DFT results

* δ-MoN in P63mc, -0.8% biaxial strain in the (0001) plane: DFT-PBEsol volume 9.7 Å³ per atom [experiment: unstrained MoN (P63mc): volume 10.01 Å³/atom (diffraction)]